Crystal, Space group, Case, Functional, Remark, Result, experiment
monoclinic Al3BN3P, Cm, -, HSE06 hybrid DFT, -, theoretical smallest direct gap 0.810 eV, -
WCu5, P-62m, -, PET-OMat-S (machine-learned potential), -, V/N 12.6 Å³/atom, -
SrAuIn3, I4mm, -, HSE06 hybrid DFT, -, formation energy -0.50 eV per atom, -
monoclinic Sc6GeTe3Se2, C2/m, lattice parameters set to Y6GeTe3Se2 values, r2SCAN meta-GGA, -, K0 33 GPa, -
trigonal InGa2Al3P6, P3m1, -, PET-OMat-S (machine-learned potential), -, V/N 21.7 Å³/atom, -
Na2CdPb, Cmcm, -, DFT (PBEsol), -, average DOS within approximately ±0.2 eV of the Fermi level 0.302 states/eV per atom; modulus of rigidity (Hill average) 10.18 GPa; Hill-averaged Young's modulus 25.92 GPa; Poisson's ratio (Hill) 0.274; vL (polycrystal) 2.458 km/s; vt (polycrystal) 1.372 km/s, -
rhombohedral Cr2ZnC, R-3m, -, r2SCAN meta-GGA, -, unit-cell edge length a 2.815 angstrom; c 19.10 angstrom; ρ_calc 6.896 g/cm³; average nearest-neighbor distance 2.121 angstrom, -
Ge2Bi2Se5, -, "sheet, +1% biaxial strain in its plane", DFT (PBEsol), -, ionization energy 5.49 eV, -
orthorhombic AgAuO2, Cmcm, -, MACE-MPA-0 (machine-learned potential), -, lowest zone-centre optic mode frequency (negative when imaginary) -27.38 cm^-1, -
orthorhombic Ta2TiMoSi4, Pmm2, [010] axis strained uniaxially by +0.5%, r2SCAN meta-GGA, -, V/N 15.3 Å³/atom, -
cubic Ru5Co3, Im-3m, -, PBEsol+SOC, -, average DOS within approximately ±0.2 eV of the Fermi level 2.162 states/eV per atom; largest local spin magnetic moment μ_spin 1.430 μB; maximum on-site orbital magnetic moment (absolute value) 0.098 μB, -
trigonal manganese disulfide, P-3m1, -, DFT-LDA, -, V/N 14.9 Å³/atom, MnS2 (Pa-3): volume 18.76 Å³/atom (diffraction)
trigonal HfTi2Te6, P-31m, ε_biax = -2.4% in the (0001) plane, r²SCAN+D3(BJ), doubtful, total energy per atom referenced to zero strain 10.68 meV/atom, -
Pb4Mg2Se5Te, P-3m1, on the lattice of Pb4Cd2Se5Te, HSE06 hybrid DFT, -, K0 48 GPa, -
MgCdHgSe3, C2221, on the lattice of MgCdHgS3, DFT (PBEsol), -, K0 49 GPa, -
tetragonal FeAlSn, I4mm, "(001) in-plane biaxial strain of +2.25%, no out-of-plane cell relaxation", DFT (PBEsol), -, average nearest-neighbor distance 2.646 angstrom; shortest bond length from Fe to its first coordination sphere 2.650 angstrom; maximum first-shell bond length around iron 3.350 angstrom, -
trigonal Ba2PbBr3I3, P3, -, DFT (PBEsol), -, formation energy -1.79 eV per atom, -
tetragonal V2Co4PtGeSi4, I4mm, -, SOGGA, -, magnetic moment per atom 0.19 μB per atom, -
monoclinic Ca2LaNbO6, C2/m, -, MACE-MPA-0 (machine-learned potential), -, modulus of rigidity (Hill average) 46.56 GPa; Hill-averaged Young's modulus 124.0 GPa; Poisson's ratio (Hill) 0.332; vL (polycrystal) 6.335 km/s; vt (polycrystal) 3.179 km/s; elastic-constant Debye temperature TD 433.3 K, -
rhombohedral Pd2PtNi3, R-3m, -, EAM (force field), -, V/N 12.8 Å³/atom, -
Co2NiSi2, P3m1, -, r2SCAN meta-GGA, -, average DOS within approximately ±0.2 eV of the Fermi level 0.682 states/eV per atom; spin polarization near EF -46.59 %; largest local spin magnetic moment μ_spin 1.984 μB, -
monoclinic WAg2Ni2, C2/m, ε_biax = -1% in the (001) plane, r2SCAN meta-GGA, -, maximum first-shell bond length around tungsten 3.106 angstrom, -
rhombohedral ordered Cd0.2Hg0.4Zn0.4Te, R3m, -, r2SCAN meta-GGA, -, formation energy -0.39 eV per atom, -
zinc silicate phase II, -, [001] axis strained uniaxially by -1%, PET-MAD-S 1.6 (machine-learned potential), -, total energy per atom referenced to zero strain 0.302 meV/atom; axial stress under uniaxial loading (tensile positive) -0.842 GPa, -